Calculated properties

## CsSn2Br5 [I4/mcm]
HSE06 hybrid DFT results
calculated electronic band gap: 3.09 eV
observed: optical gap = 3.3 eV (powder, diffuse reflectance)